* TiIrO4 (Pmmm): r²SCAN energy of formation -2.10 eV per atom
* cesium hexafluorotitanate (Fm-3m): PBE0 energy of formation -3.44 eV per atom
* NaSn2P2 (R-3m): rev-vdW-DF2 energy of formation -0.26 eV per atom
* LiZrRuSb (F-43m): PBE energy of formation -0.62 eV per atom
* Mn2FeF6 (C2/m): PBE energy of formation -2.14 eV per atom
* CoN (F-43m): r²SCAN energy of formation 0.11 eV per atom
* NbFe (Pm-3m): r²SCAN energy of formation 0.06 eV per atom
* hafnium oxysulfide (P4/nmm): r²SCAN energy of formation -2.75 eV per atom
* Co6PdPt (Fm-3m): r²SCAN energy of formation -0.02 eV per atom
* CaSiAs2 (I-42d): r2SCANh energy of formation -0.71 eV per atom
* RhOCl (Pmmn): r2SCAN+rVV10 energy of formation -0.85 eV per atom
* BaCu2F7 (Imma): r²SCAN energy of formation -2.49 eV per atom
* brannerite-type thorium titanate: r²SCAN energy of formation -3.63 eV per atom [observed: formation enthalpy -3097 kJ/mol (298 K, oxide melt drop solution calorimetry)]
* RbErS2 (R-3m): r2SCAN+rVV10 energy of formation -2.18 eV per atom
* magnesium hydride (I41/amd): r²SCAN energy of formation -0.23 eV per atom [observed: MgH2 (rutile-type, P42/mnm): formation enthalpy -75 kJ/mol, or -0.259 eV/atom (from dissociation enthalpy, standard pressure)]
* LuPtSi (Pnma): PBE energy of formation -1.17 eV per atom
* HfNi12Ga3 (P4/mmm): r²SCAN energy of formation -0.33 eV per atom
* CaEuNH (R3m): r²SCAN energy of formation -0.93 eV per atom
* NiOsS4 (P21/c): r²SCAN energy of formation -0.45 eV per atom
* NaLi2BeAlS4 (P21): r2SCANh energy of formation -1.40 eV per atom
* NaSO3F·H2O (P21): r2SCAN+rVV10 energy of formation -1.63 eV per atom
* TaWC2 (R3m): r²SCAN energy of formation -0.28 eV per atom
* Fe3Rh (Fm-3m): r²SCAN energy of formation -0.14 eV per atom
* AlSiCN (P3m1): r²SCAN energy of formation -0.94 eV per atom
* TlCu2VO4 (P42/n): r²SCAN energy of formation -1.41 eV per atom
* PdAu2Ga6 (I4/mmm): r²SCAN energy of formation -0.29 eV per atom
* nitrosyl iodide (C2/m): r2SCAN+D4 energy of formation 0.19 eV per atom
* Cs2MgSiO4 (F-43m): PBE energy of formation -2.38 eV per atom
* MgBeTe2 (I-42d): HSEsol energy of formation -0.72 eV per atom
* NaInTe2 (I-42d): r2SCAN+rVV10 energy of formation -0.71 eV per atom
* NaFeC2 (Amm2): r²SCAN energy of formation 0.44 eV per atom
* TlCrBr3 (C2/c): r²SCAN energy of formation -1.00 eV per atom